Computed values

Crystal	Symmetry	System	Method	Remark	Result	lab value
Ca2Pt7ZnP3	I-4m2, #119	-	HISS	-	near-Fermi-level density of states (DOS, window half-width ≈ 0.4 eV) 0.219 states/eV per atom	-
TiTaCr	Imma	-	r2SCAN+rVV10	-	near-Fermi-level density of states (DOS, window half-width ≈ 0.4 eV) 0.938 states/eV per atom	-
Ti4MnIr	P4/mmm, #123	-	r²SCAN	-	near-Fermi-level density of states (DOS, window half-width ≈ 0.4 eV) 1.020 states/eV per atom; spin polarisation in the vicinity of the Fermi level -24.30 %; maximum local spin moment 1.625 μB	-
TiV4Mo3	P4/mmm, #123	neutral Ti monovacancy (v_Ti), supercell of 32 atoms	r²SCAN	-	near-Fermi-level density of states (DOS, window half-width ≈ 0.4 eV) 1.164 states/eV per atom	-
Ti4Ru3Cu	Pmmm, #47	-	rev-vdW-DF2	-	near-Fermi-level density of states (DOS, window half-width ≈ 0.4 eV) 0.610 states/eV per atom	-
Hf4AuZnC2	P-6m2, #187	neutral Zn-on-Hf antisite (ZnHf) (site 1 of 2), supercell of 32 atoms	GGA-PBEsol	-	near-Fermi-level density of states (DOS, window half-width ≈ 0.4 eV) 0.580 states/eV per atom	-
Y2Ir3GaSi4	P-4m2, #115	-	rev-vdW-DF2	-	near-Fermi-level density of states (DOS, window half-width ≈ 0.4 eV) 0.485 states/eV per atom	-
Ta7Ir6	R-3m	W substituting for Ta (15-fold site), 1 in 28	HISS	-	near-Fermi-level density of states (DOS, window half-width ≈ 0.4 eV) 0.599 states/eV per atom	-
CrIr2Rh	I4/mmm, #139	-	HISS	-	near-Fermi-level density of states (DOS, window half-width ≈ 0.4 eV) 0.657 states/eV per atom; spin polarisation in the vicinity of the Fermi level 20.61 %; maximum local spin moment 3.378 μB	-
La2NiCuGe4	C2	Pb substituting for Ge (site 2 of 4), 1 in 16	HSE	-	near-Fermi-level density of states (DOS, window half-width ≈ 0.4 eV) 0.263 states/eV per atom	-
trimanganese dinitride	I4/mmm, #139	-	r²SCAN	not the ground state	near-Fermi-level density of states (DOS, window half-width ≈ 0.4 eV) 0.546 states/eV per atom; spin polarisation in the vicinity of the Fermi level -3.32 %; maximum local spin moment 3.115 μB	ordered moment = 3.4 μB (for Mn, 11 K, neutron powder diffraction)
Mg2Ni3In3	P63/mcm, #193	neutral H at an interstitial site (H_i), supercell of 32 atoms	r²SCAN	-	near-Fermi-level density of states (DOS, window half-width ≈ 0.4 eV) 0.333 states/eV per atom	-
MgLaZn2In	I-4m2, #119	-	HSE	-	near-Fermi-level density of states (DOS, window half-width ≈ 0.4 eV) 0.438 states/eV per atom	-
Ti2Ni2Sn	P42/mnm, #136	-	LDA	-	near-Fermi-level density of states (DOS, window half-width ≈ 0.4 eV) 0.625 states/eV per atom	-
Y5Hf3N8	R-3m, #166	neutral Y monovacancy (VY) (site 1 of 3), supercell of 32 atoms	r²SCAN	-	near-Fermi-level density of states (DOS, window half-width ≈ 0.4 eV) 0.129 states/eV per atom	-
MAX-phase Mo2GaC	-	Se replacing C (SeC), 1 of 8 replaced	r²SCAN	-	near-Fermi-level density of states (DOS, window half-width ≈ 0.4 eV) 0.514 states/eV per atom	-
Ti2GaN MAX phase	-	Bi replacing Ti (BiTi), 1 of 16 replaced	HSE	-	near-Fermi-level density of states (DOS, window half-width ≈ 0.4 eV) 0.341 states/eV per atom	-
Ti2WTa2C5	R3m, #160	neutral Ti-on-W antisite (TiW), supercell of 40 atoms	r²SCAN	-	near-Fermi-level density of states (DOS, window half-width ≈ 0.4 eV) 0.257 states/eV per atom	-
CuAl2O4	I41/amd	C substituting for Al, 1 in 8	v2-sregTM	doubtful: the run may have ended in a false, metastable or unconverged electronic or spin state	near-Fermi-level density of states (DOS, window half-width ≈ 0.4 eV) 0.260 states/eV per atom; spin polarisation in the vicinity of the Fermi level -53.32 %; total spin magnetic moment of the cell 2.321 μB; maximum local spin moment 0.618 μB	-
Mn3Co3Ni4	P4mm, #99	-	GGA-PBEsol	-	near-Fermi-level density of states (DOS, window half-width ≈ 0.4 eV) 1.419 states/eV per atom; spin polarisation in the vicinity of the Fermi level -2.26 %; maximum local spin moment 1.741 μB	-
Zr3O	R-3c, #167	Se replacing O (SeO), 1 of 8 replaced	r²SCAN	-	near-Fermi-level density of states (DOS, window half-width ≈ 0.4 eV) 0.586 states/eV per atom	-
Zr3V3C	Fd-3m, #227	Mo replacing vanadium (Mo_V) (site 1 of 2), 1 of 12 replaced	BEEF-vdW	-	near-Fermi-level density of states (DOS, window half-width ≈ 0.4 eV) 1.194 states/eV per atom	-
Cu3AsS2Se2	Fmm2, #42	-	r²SCAN	-	near-Fermi-level density of states (DOS, window half-width ≈ 0.4 eV) 0.274 states/eV per atom	-
Zr7TaC4N4	Pm, #6	Bi replacing Zr (BiZr) (site 3 of 7), 1 of 21 replaced	GGA-PBEsol	-	near-Fermi-level density of states (DOS, window half-width ≈ 0.4 eV) 0.313 states/eV per atom	-
Mn3SnGe2	P6/mmm, #191	Cd replacing Sn (CdSn), 1 of 6 replaced	GGA-PBEsol	-	near-Fermi-level density of states (DOS, window half-width ≈ 0.4 eV) 0.704 states/eV per atom; spin polarisation in the vicinity of the Fermi level -9.71 %; total spin magnetic moment of the cell 35.12 μB; maximum local spin moment 2.095 μB	-
Sc2Pd3Al	P-3m1, #164	neutral Al-on-Pd antisite (AlPd) (next to 1 Al, 6 Pd and 7 Sc), supercell of 48 atoms	HSE	-	near-Fermi-level density of states (DOS, window half-width ≈ 0.4 eV) 0.418 states/eV per atom	-
TaZn2Ga4	I4/mmm	Pb substituting for Ga, 1 in 16	r²SCAN	-	near-Fermi-level density of states (DOS, window half-width ≈ 0.4 eV) 0.361 states/eV per atom	-
Ca2AuGa	P4/mmm, #123	neutral Ca monovacancy (VCa), supercell of 32 atoms	HSE	-	near-Fermi-level density of states (DOS, window half-width ≈ 0.4 eV) 0.458 states/eV per atom	-
Rb2Sc2Bi2Se	I4/mmm, #139	neutral Se monovacancy (VSe), supercell of 35 atoms	r2SCAN+rVV10	-	near-Fermi-level density of states (DOS, window half-width ≈ 0.4 eV) 0.302 states/eV per atom	-
TaNb3Mo	P-1, #2	vanadium replacing Ta, 1 of 6 replaced	r2SCAN+SOC	-	near-Fermi-level density of states (DOS, window half-width ≈ 0.4 eV) 1.081 states/eV per atom	-
AgCd2AlO4	I-42m, #121	-	GGA-PBEsol	-	near-Fermi-level density of states (DOS, window half-width ≈ 0.4 eV) 0.232 states/eV per atom	-
In6Se7S	R-3m, #166	pair arrangement: intermediate	r2SCAN+rVV10	-	near-Fermi-level density of states (DOS, window half-width ≈ 0.4 eV) 0.169 states/eV per atom	-